DFT results

We ran DFT (r2SCAN) on orthorhombic rubidium protactinium iridium oxide RbPaIrO6 (Imma, orthorhombic) and found that its volume is 17.3 Å³ per atom. When BaHo2CuO5 (Pnma) is calculated with r²SCAN+U, the volume is 13.5 Å³ per atom. Measurements on it find a volume of 13.67 Å³/atom (diffraction). We ran r²SCAN+rVV10 on trigonal manganese silicon telluride (Mn3Si2Te6) (P-31c, trigonal) and found that its volume is 27.6 Å³ per atom. We ran DFT (r2SCAN) on Ta10Nb3 (P-1) and found that its volume is 18.0 Å³ per atom. When monoclinic sodium titanium fluoride Na5Ti2F13 (C2/m, monoclinic) is calculated with DFT (r2SCAN), the volume is 12.1 Å³ per atom. We ran DFT (r2SCAN) on PdRuTe4 (P21/c) and found that its volume is 23.6 Å³ per atom. We ran DFT (r2SCAN) on orthorhombic Pd2Cu5Zn intermetallic (Pbam, orthorhombic) and found that its volume is 12.6 Å³ per atom. When monoclinic BaV2TeO8 (P21/c, monoclinic) is calculated with DFT (r2SCAN), the volume is 15.1 Å³ per atom. In the lab, it shows a volume of 15.06 Å³/atom (293 K, diffraction). When PdPt7Si2 (I4/mmm) is calculated with DFT (r2SCAN), the volume is 15.4 Å³ per atom. When hexagonal Y3FeAl3Sn2 intermetallic (P-62m, hexagonal) is calculated with DFT (r2SCAN), the volume is 21.7 Å³ per atom. We ran r²SCAN+U on rhombohedral CsNi(SeO4)2 (R-3, rhombohedral) and found that its volume is 15.9 Å³ per atom. When monoclinic Ca3Ag4Al2 intermetallic (C2/m, monoclinic) is calculated with DFT (r2SCAN), the volume is 23.0 Å³ per atom. When Hg2AlSbCl4 (Pbcn) is calculated with r²SCAN+rVV10, the volume is 28.9 Å³ per atom. In the lab, Hg2AlSbCl4 (Pbcn) shows a volume of 28.80 Å³/atom (293 K, diffraction). We ran DFT (r2SCAN) on Ba2Mo15Se19 (R-3c) and found that its volume is 22.9 Å³ per atom. We ran DFT (r2SCAN) on tetragonal Rh14CuZn intermetallic (P4/mmm, tetragonal) and found that its volume is 13.6 Å³ per atom. We ran DFT (r2SCAN) on monoclinic Nb4Pt intermetallic (C2/m, monoclinic) and found that its volume is 17.2 Å³ per atom.